At the optB88-vdW level, YAlO$_3$ (space group R-3c) shows an atomic volume of 10.2 Å³ per atom. In the lab, YAlO3 (P63/mmc) shows a volume of 12.34 Å³/atom (diffraction).
At the GGA-PBE level, Ta$_2$O$_5$ (space group I4/mmm) shows an atomic volume of 19.3 Å³ per atom. When Ta2O5 (Pmmm) is measured, the volume is 12.73 Å³/atom (diffraction).
At the GFN1-xTB (tight binding) level, Ti$_5$MoN$_6$ (space group C2/m) (uniaxially strained by -2.4% along [001]) shows an atomic volume of 9.0 Å³ per atom.
According to GGA-PBEsol, BiAlO3 (space group P63/mmc) has an atomic volume of 12.8 Å³ per atom.
At the GGA-PBE level, Ga$_2$AlAs$_3$ (space group Imm2) (uniaxially strained by -0.8% along [010]) shows an atomic volume of 23.6 Å³ per atom.
According to r²SCAN+D3(BJ), InSbSe$_3$ (space group R3m) ((0001) plane strained biaxially by -0.75%) has an atomic volume of 26.1 Å³ per atom.
According to GGA-PBEsol, Al2Ga2NAs3 (space group Pm) has an atomic volume of 19.4 Å³ per atom.
At the GGA-PBEsol level, Mg$_3$Zn$_5$S$_7$Se (space group P3m1) ((11-20) plane strained biaxially by +1%) shows an atomic volume of 21.1 Å³ per atom.
According to GGA-PBEsol, PtAgCuAl (space group Pmmm) (+1.6% uniaxial strain along [010]) has an atomic volume of 14.3 Å³ per atom.
According to PBE+D3(BJ), CrVS$_4$ (space group P2/m) has an atomic volume of 16.1 Å³ per atom.
According to PBE+D3(BJ), BiSb$_5$Te$_9$ (space group Cm) has an atomic volume of 31.8 Å³ per atom.
At the GGA-PBEsol level, spinel MnTi$_2$O$_4$ shows an atomic volume of 10.9 Å³ per atom.